Simulation summary

| Compound | Symmetry | System | experimental value | Method | Remark | Calculated E_g [eV] |
|---|---|---|---|---|---|---|
| monoclinic Na3Mn2BiO6 | C2 | - | - | HSE06 hybrid DFT | - | 2.32 |
| tetragonal YNbGe | I4/mmm | - | - | PBEsol+DMFT | - | 0.00 |
| orthorhombic InGa4P2As3 | Imm2 | uniaxial [010] strain of -2% | - | r2SCAN meta-GGA | - | 1.03 |
| orthorhombic Os2Au5Si | Pbam | - | - | HSE06 hybrid DFT | - | 0.00 |
| cubic perovskite strontium ferrate(IV) | - | +2% (111) biaxial strain, out-of-plane dimension fixed | SrFeO3 (Pm-3m): band gap = 0.0 eV (film, ellipsometry) | HSE06 hybrid DFT | - | 0.00 |
| ZrP2O6F2 | P-3m1 | - | - | HSE06+D3 | - | 6.09 |
| monoclinic La4IrRh3Au2 | Cm | uniaxial [100] strain of +1.5% | - | DFT (PBEsol) | - | 0.00 |
| rhombohedral As2SSe2 | R-3m | at p = 2 GPa | As2SSe2 (amorphous) at ambient pressure: optical gap = 1.62 eV (298 K, photon energy where absorption coefficient is about 8 cm-1, optical transmission) | N12-SX | - | 0.70 |
| BaHfP2O8 | P-3m1 | - | - | HSE06 hybrid DFT | - | 6.27 |
| tetragonal NiFe | P42/mmc | input structure in space group P42/mmc | - | PBEsol+DMFT | - | 0.00 |
| HfSi2O6 | C222 | at 5 GPa | - | r²SCAN0 | - | 7.76 |
| CaLa2O4 | Fd-3m | - | - | HSE06 hybrid DFT | - | 5.32 |
| rhombohedral K2NaYCl6 | R-3 | +3% biaxial strain parallel to (0001) | - | HSE06 hybrid DFT | - | 6.49 |
| tetragonal BaBiSe2F | P4/nmm | - | - | DFT-LDA | - | 0.60 |
| rhombohedral In3GaTeSe3 | R3m | - | - | PBEsol+D3(BJ) | - | 0.20 |
| tetragonal Co5AlCu | I4mm | +1.6% biaxial strain parallel to (001) | - | r2SCAN meta-GGA | - | 0.00 |
| orthorhombic Ti2Mn2Ir2GaSi | C222 | moments aligned in the same direction | - | HSE06 hybrid DFT | - | 0.00 |
| rhombohedral PtNi2Te3Se3 | R3 | fixed PtPd2Te3Se3 cell | - | DFT-LDA | - | 0.00 |
| triclinic AlGa3Ge4O14 | P1 | - | - | HSE12s | - | 5.33 |
| rhombohedral SnAu | R-3m | - | SnAu (B8_1, P63/mmc): band gap = 0 eV (a metal, no gap) | HSE12 | doubtful: it relaxed to a cell whose proportions differ from the given one's by over 8% | 0.00 |
| orthorhombic Hf2TiMo9 | Immm | - | - | r²SCAN+SOC | - | 0.00 |
| A15 Nb3Si | Pm-3n | -0.75% biaxial strain in the (001) plane | unstrained Nb3Si (Pm-3n): band gap = 0 eV (a metal, no gap) | r2SCAN meta-GGA | - | 0.00 |
| monoclinic beryllium diphosphide | P21/c | +1% (010) biaxial strain, out-of-plane dimension fixed | - | TASK | - | 1.50 |
| monoclinic Ge4S3Te | C2/m | - | - | DFT (PBEsol) | - | 0.00 |
| monoclinic In2AlGa2P4As | Cm | - | - | GLLB-SC | - | 1.94 |
| hexagonal Hf3Pd2Al3 | P-62m | uniaxially strained by -3% along [1-100], zero transverse strain | - | HSE12s | - | 0.00 |
| ZrSiO4 | Pmmm | on the lattice of GeSiO4 | unstrained ZrSiO4 (body-centred tetragonal, I41/amd): band gap = 6.5 eV (approximate experimental value) | PBE0 | - | 4.01 |
| monoclinic C8H6N2S6 | P21/c | at p = 0.5 GPa | - | HSE12s | - | 1.07 |
| orthorhombic LaTaN2O | Fmmm | +1% biaxial strain parallel to (100) | unstrained LaTaN2O (phase not stated): optical gap = 2.0 eV (powder, diffuse reflectance onset) | DFT (PBEsol) | - | 0.68 |
| tetragonal Rh4NiAl5 | P4/mmm | - | - | MS1 | - | 0.00 |
| NbWCu2Al4 | C222 | C222 order | - | HSE06 hybrid DFT | - | 0.00 |
| tetragonal Pd6Si | P4/mmm | at p = 4 GPa | - | HSE06 hybrid DFT | - | 0.00 |